Computed values

Cu1 Sb1 Sr1 [P-6m2]; TM; V/N 26 Å3/atom
In2 O6 Zn3 [R3m]; DFT-HSE06; V/N 13 Å3/atom
Eu1 Si1 Zn1 [P6_3/mmc]; PBEsol+U; V/N 22 Å3/atom; vs experimental value: volume = 23.02 Å³/atom (diffraction)
Ca3 Mg1 Se4 [Imm2]; DFT (LDA); V/N 28 Å3/atom
Ag2 Cu1 Lu3 O6 [C2/m]; DFT-PBEsol; V/N 15 Å3/atom
S1 Ti2 [P6_3/mmc]; PET-OMAD-S (machine-learned potential); V/N 15 Å3/atom; vs experimental value: S1 Ti2 (Pnnm): volume = 14.72 Å³/atom (diffraction)
ordered Mg0.5Zn0.5BeS2 [P-42m], (001) in-plane biaxial strain of +1%; SevenNet-0 (machine-learned potential); V/N 18 Å3/atom
PbN3Cl [P21/m]; MACE-MPA-0 (machine-learned potential); V/N 19 Å3/atom
Ni3Sn-type MoRh3; DFT-r2SCAN; V/N 14 Å3/atom; vs experimental value: volume = 14.02 Å³/atom (diffraction)
In5As2P3 [R3m]; DFT-r2SCAN; V/N 27 Å3/atom
P2 Y1 Zr1 [R-3m]; DFT (LDA); V/N 19 Å3/atom
B2 Nb4 S1 Sn1 [P-6m2]; TM; V/N 15 Å3/atom
In4AlP4Sb [Imm2]; GFN1-xTB (tight binding); V/N 26 Å3/atom
MgCdS2 [P-4m2], -1.2% biaxial strain in the (001) plane; BLYP; V/N 25 Å3/atom
C1 Cu1 Ir1 La2 [P4/mmm]; N12; V/N 21 Å3/atom
Nb1 Ru5 [P-62m]; r2SCAN+rVV10; V/N 14 Å3/atom